Computed values

Formula & Symmetry & Case & measured & Functional & Result \\
\hline
ZrHfN & Pmn2$_1$, No. 31 & - & - & r²SCAN & crystal density 9.99 g cm⁻³; E$_{compound}$ − E$_{competing}$ phases 3 meV atom⁻¹; cohesion energy 6.98 eV per atom; DOS at the Fermi level 0.42 per eV per atom \\
MnCs$_2$F$_5$ & P4/mmm, No. 123 & - & - & r²SCAN+U & site magnetic moment (max.) 3.29 Bohr magnetons; magnetization 0.00 T; energy by which FM order is favored over the best competing order -38 meV per magnetic atom \\
B82-AlZr$_2$ & P6$_3$/mmc, No. 194 & - & - & r²SCAN & enthalpy of formation -0.39 eV per atom \\
Ir$_3$Co & I4/mmm, No. 139 & - & - & GGA-PBEsol & enthalpy of formation 0.01 eV per atom \\
CoNb$_2$B$_2$ & Immm, No. 71 & - & - & r²SCAN & enthalpy of formation -0.64 eV per atom \\
TlFe(BO3)2 & R-3 & - & - & r²SCAN & volume 10.2 Å3/atom \\
NiZrSi & Pnma, No. 62 & - & - & r²SCAN & crystal density 6.64 g cm⁻³; E$_{compound}$ − E$_{competing}$ phases -36 meV atom⁻¹; cohesion energy 5.94 eV per atom; DOS at the Fermi level 0.16 per eV per atom \\
Co4SnSb12 & Im-3 & - & - & PBEsol+DMFT at 600 K with a fixed double counting & proportion of states on the magnetic ions at the poorer edge of the DMFT band gap, defined as 0 if the gap is absent or set by a broad band 0.00 % \\
SnMgLa$_2$O$_6$ & P2$_1$/c, No. 14 & - & - & HSE & theoretical minimum direct energy gap 6.07 eV; crystal density 6.63 g cm⁻³; E$_{compound}$ − E$_{competing}$ phases 1 meV atom⁻¹ \\
α-MnMoO4-type VCrO$_4$ & - & - & volume = 11.66 Å³/atom (293 K, diffraction) & r²SCAN+U & volume 11.8 Å3/atom \\
chalcopyrite CdSiSb$_2$(100) surface & - & - & - & r²SCAN+rVV10 & surface energy 0.67 J m-2 \\
AuGa & Pm-3m & - & - & r²SCAN & enthalpy of formation 0.01 eV per atom \\
cubic antiperovskite Ca$_3$SbN & - & - & - & r²SCAN+rVV10 & magnetic moment 0.00 μB per atom \\
BiTlTe$_2$ & R$\bar{3}$m, No. 166 & - & - & r²SCAN+rVV10 & bulk elastic modulus 35 GPa \\
V$_3$TiO$_9$ & C2/m, No. 12 & - & - & r²SCAN+U & enthalpy of formation -2.53 eV per atom \\
L21 InZrNi$_2$ & - & - & - & GGA-PBEsol & enthalpy of formation -0.45 eV per atom \\
RhFeS$_4$ & P2$_1$/c, No. 14 & - & - & r²SCAN & magnetic moment 0.14 μB per atom \\
GaZn$_2$LiSe$_4$ & I$\bar{4}$2m, No. 121 & - & - & HSE & theoretical minimum direct energy gap 2.75 eV \\
Sr3Fe2O5 & Immm & - & - & HSE & enthalpy of formation -2.34 eV per atom \\
AlNi$_4$La$_2$Si$_3$(100) surface & P4mm, No. 99 & non-spin-polarized & - & r²SCAN & surface energy 1.44 J m-2 \\
Co$_{21}$Mo$_2$B$_6$ & Fm$\bar{3}$m, No. 225 & - & - & r²SCAN & site magnetic moment (max.) 2.12 Bohr magnetons; magnetization 1.03 T; magnitude of the spin polarization at the Fermi level 44 %; energy by which FM order is favored over the best competing order 20 meV per magnetic atom \\
Co$_2$Ge & Pnma, No. 62 & - & - & PBEsol+DMFT at 600 K with a fixed double counting & proportion of states on the magnetic ions at the poorer edge of the DMFT band gap, defined as 0 if the gap is absent or set by a broad band 0.00 %; DMFT average long-lived local moment per Co atom 0.33 Bohr magnetons \\
Sr$_6$N$_3$HBr$_2$ & P$\bar{3}$m1, No. 164 & - & - & r²SCAN & enthalpy of formation -1.26 eV per atom \\
IrO$_2$ & P4$_2$/mnm, No. 136 & - & - & r²SCAN & shear modulus of elasticity 109 GPa; elastic modulus 290 GPa \\